Computed values

BiGaO4 (space group Cmmm) | HSE06 | volume: 11.6 Å³ per atom
Ca1 Cu2 S2 (space group P-3m1) | r2SCAN+rVV10 | volume: 16.8 Å³ per atom
Mo15 O64 W1 Zr8 (space group Cm) | rev-vdW-DF2 | volume: 15.8 Å³ per atom
Ag2 In2 S3 Te1 (space group C2) | r2SCAN | volume: 26.6 Å³ per atom
Bi3 La5 (space group P6_3/mcm) | r2SCAN | volume: 34.6 Å³ per atom
Ag1 Al2 (space group Fm-3m) | r2SCAN | volume: 18.4 Å³ per atom
Br6 In1 Na1 Rb2 (space group Fm-3m) | r2SCAN+rVV10 | volume: 32.9 Å³ per atom
CsTeF5 (cesium pentafluorotellurate(IV)) (space group Pbcm) | r2SCAN+rVV10 | volume: 18.9 Å³ per atom
double perovskite Cs2BiCuCl6 (space group Fm-3m) | r2SCAN+rVV10 | volume: 28.2 Å³ per atom
In31 O48 Sb1 (space group R3) | r2SCANh | volume: 12.7 Å³ per atom
CuAl2O4 (copper aluminate) (space group I4_1/amd) | r2SCAN+U | volume: 9.3 Å³ per atom [measured: CuAl2O4 (Fd-3m): volume 9.40 Å³/atom (diffraction)]
Al24 In8 P31 Sb1 (space group R3m) | r2SCANh | volume: 21.8 Å³ per atom
C5 Ga3 Ti3 (space group P6_3/mmc) | r2SCAN | volume: 11.1 Å³ per atom
CaNiIn2 (space group Cmcm) | r2SCAN | volume: 21.0 Å³ per atom
CsAu3In4 (space group Pnma), no spin | r2SCAN | volume: 29.7 Å³ per atom
NdPd2As2 (space group I4/mmm) | r2SCAN | volume: 19.1 Å³ per atom